Simulation summary

1. rock-salt AgCl: GGA-PBEsol arithmetic mean of the Voigt and Reuss shear moduli 7.81 GPa, VRH-averaged elastic modulus E 22.41 GPa, C11 78.85 GPa, C12 46.51 GPa, C44 4.57 GPa, ω_max(Γ) of the simulation cell 191.6 cm⁻¹; vs measured: shear modulus = 8.1 GPa (rocksalt), Young's modulus = 20 GPa, C11 = 60.1 GPa (single crystal, 293 K, ultrasonic), C12 = 36 GPa (NaCl structure), C44 = 6.25 GPa (NaCl structure, single crystal, 298 K)
2. CrMo3 (Fm-3m): GGA-PBE electronic DOS in a window of about ±0.4 eV centered on the Fermi energy 0.683 states/eV per atom
3. breithauptite (NiSb) (P63/mmc, No. 194), -3% uniaxial deformation along [0001]: GGA-PBEsol electronic DOS in a window of about ±0.2 eV centered on the Fermi energy 0.543 states/eV per atom, Fermi-surface average of vF 5.877 10⁵ m/s, direction-averaged Drude plasma frequency 6.445 eV, Drude ħω_p (ab-plane component) 6.748 eV, intraband plasma frequency ωp (E ∥ c) 5.792 eV, ρ0λ averaged over transport directions 8.957 10⁻¹⁶ Ω m²
4. InTe-II, at p = 6 GPa: PET-OMAD-S (machine-learned potential) arithmetic mean of the Voigt and Reuss shear moduli 22.62 GPa, VRH-averaged elastic modulus E 61.91 GPa, C11 144.6 GPa, C12 45.31 GPa, C44 12.52 GPa, ν_VRH 0.368
5. Al2N3Sc (P3m1, No. 156), +3% uniaxial deformation along [0001], cell otherwise fixed: GGA-PBEsol mean nearest-neighbour distance 1.956 angstrom, minimum first-shell distance around N 1.933 angstrom, longest N bond length in the first coordination shell 2.179 angstrom
6. L12 Au3Pd (Pm-3m): r2SCAN meta-GGA Fermi-surface average of vF 9.399 10⁵ m/s, direction-averaged Drude plasma frequency 7.302 eV, ρ0λ averaged over transport directions 9.889 10⁻¹⁶ Ω m²
7. delafossite CuAlO2 (R-3m), at 4 GPa: GGA-PBEsol volumetric strain -2.186 %
8. LiAgSb2 (P4/nmm): GGA-PBEsol lowest optical phonon frequency at Γ (imaginary shown as negative) -46.63 cm⁻¹
9. InN2Sc (P3m1, No. 156): rev-vdW-DF2 compression modulus 132 GPa
10. LaTe (P63/mmc, No. 194): GGA-PBEsol C33 100.3 GPa, C44 50.00 GPa, ν_VRH 0.310, polycrystalline longitudinal elastic wave velocity vl 3.736 km/s, polycrystalline transverse sound velocity 1.961 km/s, Debye temperature from elastic wave velocities 203.0 K; vs measured: LaTe (Fm-3m): Debye temperature = 175 K (calorimetric, low-temperature specific heat)
11. MoNTi (P3m1, No. 156): GGA-PBEsol ρ0λ averaged over transport directions 11.40 10⁻¹⁶ Ω m², in-plane ρ0 × λ (⊥ c) 11.78 10⁻¹⁶ Ω m², c-axis resistivity scaling figure of merit (ρ0λ) 10.70 10⁻¹⁶ Ω m², ν_VRH 0.270, polycrystalline longitudinal elastic wave velocity vl 7.630 km/s, polycrystalline transverse sound velocity 4.283 km/s
12. Ag (Fm-3m), +1.5% shear strain between [001] and [110]: r2SCAN meta-GGA Fermi-surface average of vF 14.67 10⁵ m/s, direction-averaged Drude plasma frequency 9.313 eV, ρ0λ averaged over transport directions 8.561 10⁻¹⁶ Ω m², shear stress τ 0.321 GPa; vs measured: unstrained Ag (Fm-3m): plasma energy = 9 eV (approximate, Drude plasma energy)
13. Na2Zn (I4/mcm, No. 140): GGA-PBEsol atomic volume 25.8 Å^3/atom
14. hcp K (P63/mmc, No. 194): GGA-PBEsol calculated Eg 0.00 eV; vs measured: K (phase not stated): band gap = 0 eV (a metal, no gap)
15. cubic BAs (F-43m), -3% biaxial strain in the (001) plane: GFN1-xTB (tight binding) mh* (harmonic average over directions) 0.199 m₀, strain energy Es 25.53 meV/atom, half-trace of the in-plane stress tensor (compression negative) -10.98 GPa
16. IrRu3 (P-6m2, No. 187): r2SCAN meta-GGA electronic DOS in a window of about ±0.2 eV centered on the Fermi energy 0.737 states/eV per atom, Fermi-surface average of vF 6.261 10⁵ m/s, direction-averaged Drude plasma frequency 8.046 eV, Drude ħω_p (ab-plane component) 8.418 eV, intraband plasma frequency ωp (E ∥ c) 7.246 eV, ρ0λ averaged over transport directions 5.313 10⁻¹⁶ Ω m²
17. B3 AlP: HSE06 hybrid DFT calculated Eg 2.31 eV; vs measured: band gap = 2.5 eV
18. AlAs2B (R3m, No. 160): GGA-PBEsol mh* (harmonic average over directions) 0.219 m₀, arithmetic mean of the Voigt and Reuss shear moduli 59.87 GPa, VRH-averaged elastic modulus E 147.2 GPa, C11 166.6 GPa, C12 42.56 GPa
19. wurtzite SZn (P63mc, No. 186): PBEsol on HSE06 bands+SOC electron mobility averaged over all directions at 300 K 456.0 cm2/V·s, ab-plane electron mobility μe at T = 300 K 448.3 cm2/V·s, electron mobility along the c axis at 300 K 471.4 cm2/V·s, electron mobility (strain-plane average, 300 K) 448.3 cm2/V·s, out-of-plane electron mobility at 300 K under in-plane strain 471.4 cm2/V·s, hole mobility μh at 300 K (averaged over directions) 40.97 cm2/V·s; vs measured: SZn (cubic, F-43m): hole mobility = 0.001 m²/(V s) (298 K); SZn (phase not stated): electron mobility = 180 cm²/(V s) (300 K, high purity); SZn (wurtzite, P63mc): electron mobility = 165 cm²/(V s) (along c, drift mobility); SZn (α, wurtzite, P63mc): electron mobility = 165 cm²/(V s) (in the basal plane)
20. α-GaLiO2: GW (G0W0@PBE) calculated lowest direct bandgap 6.331 eV; vs measured: GaLiO2 (Pna21): band gap = 5.2 eV
21. rock-salt BrNa, biaxial ε∥ = -0.5%, (110) plane: WC mh* (harmonic average over directions) 0.958 m₀
22. B2InN2P (P3m1, No. 156): GGA-PBE electron effective mass 0.19 m₀
23. ScGaAl2N4 (P4mm): MACE-MPA-0+D3(BJ) (machine-learned potential) arithmetic mean of the Voigt and Reuss shear moduli 139.5 GPa, VRH-averaged elastic modulus E 345.9 GPa, C11 447.0 GPa, C12 58.90 GPa, C13 160.5 GPa, C33 336.4 GPa
24. Al2AsP (P-4m2, No. 115), biaxially strained by +2% in the (001) plane, cell otherwise fixed: WC electron effective mass 0.29 m₀
25. Co2ZrSi2 (Fmmm): PET-OMAD-S (machine-learned potential) Debye temperature from elastic wave velocities 558.8 K
26. AuNa2Sn (F-43m, No. 216): GGA-PBEsol ΔHf -0.27 eV/atom
27. zinc-blende GaP (F-43m), at 1 GPa: HSE06@PBE calculated Eg 2.23 eV; vs measured: GaP (F-43m): band gap = 2.25 eV (p-type)
28. CaMg2As2 (P-3m1), +0.75% biaxial strain in the (0001) plane: GW (G0W0@PBE) calculated lowest direct bandgap 2.349 eV
29. SSeZn2 (P-4m2, No. 115): DFT-LDA calculated Eg 1.43 eV
30. AlBP2 (R3m, No. 160), -0.8% uniaxial deformation along [0001]: GGA-PBEsol (remark: without LO-TO splitting) highest Γ-point phonon frequency 716 cm⁻¹
31. Al3As4In (P-43m, No. 215): GW (G0W0@PBE) calculated lowest direct bandgap 2.077 eV
32. CHfTa (P3m1, No. 156): PET-MAD-S 1.6 (machine-learned potential) (remark: without LO-TO splitting) highest Γ-point phonon frequency 568 cm⁻¹